Computed values

RuIr3Si8 in C2/m by PET-OMat-S (machine-learned potential) -> atomic volume 15.6 A^3/atom
CdSnGa4O8 in F-43m by GFN1-xTB (tight binding) -> single-crystal elastic constant C11 108.5 GPa, single-crystal elastic constant C12 96.36 GPa, single-crystal elastic constant C44 -44.77 GPa
NbCrGe in P-62m by DFT-PBE -> mean density of states in a window of roughly ±0.2 eV centred on EF 0.562 states/eV per atom
Hf3ZrO8 in P-4m2, +0.8% biaxial strain in the (100) plane by DFT-PBEsol -> electron band mass 0.93 m₀
W2TeO9 in Cmmm by PET-MAD-S 1.6 (machine-learned potential) (remark: without LO-TO splitting) -> ω_max(Γ) 961 cm^-1
Zn2SnSiO6 in R3, +2% biaxial strain in the (0001) plane by DFT-PBE -> relative change in the (0001) interplanar spacing -0.812 %
HfZr2TiO8 in Pmm2 by DFT (LDA) -> cell parameter a 3.503 angstrom, lattice parameter b 7.011 angstrom, c 5.096 angstrom, density 7.122 g/cm^3, mean NN distance 1.996 angstrom
Si5CGe4 in I-4m2 by PET-OMAD-S (machine-learned potential) -> atomic volume 18.5 A^3/atom
Mo2SSe3 in P3m1 by HSE06@PBE -> theoretical smallest direct gap 1.725 eV
Sr2TiPbO6 in Fm-3m, on the lattice of Ba2TiPbO6 by r2SCAN0 -> theoretical smallest direct gap 3.657 eV
wurtzite indium phosphide in P63mc by PET-MAD-S 1.6 (machine-learned potential) -> atomic volume 25.7 A^3/atom; vs experiment: InP (F-43m): volume 25.03 Å³/atom (diffraction)
CdIn2SnO6 in P-6m2 by DFT-r2SCAN -> cell parameter a 3.568 angstrom, c 12.56 angstrom, density 6.673 g/cm^3, mean NN distance 2.075 angstrom
NiPtCd2Al8 in P2/m, -0.75% biaxial strain in the (001) plane by DFT-PBE -> mean density of states in a window of roughly ±0.4 eV centred on EF 0.304 states/eV per atom
HfMo3N4 in P2/m by MS2 -> mean density of states in a window of roughly ±0.2 eV centred on EF 0.439 states/eV per atom
L21 TiFe2Sn by DFT-PBEsol -> lowest optical phonon frequency at Γ (imaginary shown as negative) 236.2 cm^-1
orthorhombic tridymite (silica) in C2221 by non-SCC DFTB (tight binding) -> atomic volume 13.9 A^3/atom; vs experiment: volume 15.08 Å³/atom (diffraction)
quartz-type BPO4 in P3121, +1% biaxial strain in the (0001) plane by DFT-PBEsol -> relative change in the (0001) interplanar spacing -0.388 %
MoSeTe in P-6m2 by DFT-PBE -> electron band mass 0.70 m₀
TlYGe2N4 in I-4, on the lattice of TlBiGe2N4 by DFT-PBEsol -> theoretical bandgap energy 0.85 eV
AlBNP in Pmm2 by DFT-r2SCAN (remark: doubtful: it includes the strain energy of another functional's geometry) -> formation energy from the elements -0.43 eV per atom
InAg3Se2 in Pmmm by PET-OMAD-S (machine-learned potential) (remark: without LO-TO splitting) -> ω_max(Γ) 206 cm^-1
GeSc2Se2Te2 in R3m by rVV10 -> mean density of states in a window of roughly ±0.2 eV centred on EF 0.229 states/eV per atom
Li4Cr3NiO8 in R-3m by PET-OMat-S (machine-learned potential) (remark: not the ground state) -> B0 122 GPa
Ta3Al5 in P4/mmm by DFT-PBE -> single-crystal elastic constant C33 208.1 GPa, single-crystal elastic constant C44 96.21 GPa, Hill-averaged Poisson ratio 0.297